ScNbZr6 in P-6m2 by PBEsol => theoretical VBM–CBM gap 0.0 eV
Ti3MnFe2 in P4/mmm by PET-OMat-S (machine-learned potential) => softest optical mode frequency at q = 0 (negative if unstable) 112.8 cm⁻¹
WNb2Cr2N5 in Imm2 by r2SCAN => total magnetic moment per atom 0.5 Bohr magnetons per atom
Co3RuNi4Si4 in Cm by r²SCAN+rVV10 (remark: doubtful: the cells may be in different spin or electronic states, so their differences needn't come from the stated change) => electronic DOS in a window of about ±0.4 eV centered on the Fermi energy 0.461 states/eV per atom
trimanganese dinitride in I4/mmm by PBEsol+SOC => electronic DOS in a window of about ±0.2 eV centered on the Fermi energy 0.709 states/eV per atom, maximum atom-resolved spin moment 2.717 μ_B, largest absolute orbital contribution to an atom's magnetic moment 0.015 μ_B [experiment: ordered moment = 3.4 μB (for Mn, 11 K, neutron powder diffraction)]
Pd3Cu7 in C2/m, [001] axis strained uniaxially by +1.2% by PBEsol => average volume per atom 12 Å³ per atom
Cu4ZnCdGe2S2Se6 in Cm by HSE06 => shortest Zn–X distance (X in the first shell) 2.419 Å, distance from zinc to the furthest atom in its first coordination sphere 2.530 Å
FeRhPt in I4mm, +1.2% shear strain between [001] and [100] by MS-B86bl (remark: not the ground state) => electronic DOS in a window of about ±0.2 eV centered on the Fermi energy 1.218 states/eV per atom, mean magnitude of the group velocity on the Fermi surface 3.429 10⁵ m/s, spin polarisation near the Fermi level 14.50 %, maximum atom-resolved spin moment 3.064 μ_B, strain energy 0.657 meV atom⁻¹, shear stress component 1.363 GPa